AgSc$_{2}$Zn [Cmcm] by r²SCAN+D3(BJ)-ATM => formation energy -0.35 eV/atom
Pt$_{3}$W [Pm-3m] by OFR2 => formation energy -0.03 eV/atom
AsCa$_{2}$Cs$_{2}$Sb [P4mm] by SCAN (remark: doubtful: it includes the strain energy of another functional's geometry) => formation energy -0.97 eV/atom
KRhO2 [Fd-3m] by DFT-PBEsol => formation energy -1.12 eV/atom
cubic AlPt$_{3}$ by rSCAN => formation energy -0.70 eV/atom; vs lab value: AlPt3 (P4/mbm): formation enthalpy = -280 kJ/mol (quoted from the de Boer 1988 and Pretorius 1991 compilations)
stannite-type Cu$_{2}$GeS$_{4}$Zn by DFT (LDA) => formation energy -0.57 eV/atom
Cl$_{2}$GaO$_{2}$Tl [C2/c] by rVV10 => formation energy -1.21 eV/atom
CdPb$_{3}$S$_{3}$Se [R3m] by optB86b-vdW => formation energy -0.64 eV/atom
ZrNbAl4 [F-43m] by r²SCAN+rVV10 => formation energy -0.48 eV/atom
AgCaGeSi$_{2}$ [I4mm] by optB88-vdW => formation energy -0.11 eV/atom
Ni$_{3}$SiZn$_{3}$ [R-3m] by DFT-PBEsol => formation energy -0.27 eV/atom
NaIrS2 [P-3m1] by RPA@r²SCAN => formation energy -0.89 eV/atom
Br$_{2}$Ca [Fm-3m] by LAK => formation energy -2.37 eV/atom; vs lab value: Br2Ca (Pnnm): formation enthalpy = -161.3 kcal/mol, or -2.332 eV/atom
Au$_{3}$Cd [Pm-3m] by RPA@r²SCAN => formation energy -0.17 eV/atom
BaLaBS4 [C2/m] by SevenNet-0 (machine-learned potential) => formation energy -1.61 eV/atom
Al$_{5}$GaSn [P4/mmm] by DFT-r2SCAN => formation energy 0.20 eV/atom
Hf$_{2}$Nb$_{2}$Si$_{4}$TaTi [P2/m] by DFT-r2SCAN => formation energy -0.81 eV/atom
Ga$_{2}$SSe$_{3}$Tl$_{2}$ [R3m] by rVV10 => formation energy -0.32 eV/atom
C$_{3}$Mo$_{2}$Ta$_{2}$ [C2/m] by DFT-HSE06 => formation energy -0.46 eV/atom
Ag$_{2}$BeSe$_{2}$SnTe$_{2}$ [C2] by optB86b-vdW (remark: doubtful: it includes the strain energy of another functional's geometry) => formation energy -0.23 eV/atom
AsZr$_{2}$ [I4/mmm] by DFT-PBEsol => formation energy -0.98 eV/atom
Al$_{2}$As$_{4}$Ca$_{2}$Sr [C2/m] by WC (remark: doubtful: it includes the strain energy of another functional's geometry) => formation energy -0.96 eV/atom
CaNaP [F-43m] by DFT-PBEsol => formation energy -0.82 eV/atom
Ga$_{2}$NbO$_{8}$Ta [P2] by DFT-r2SCAN => formation energy -2.63 eV/atom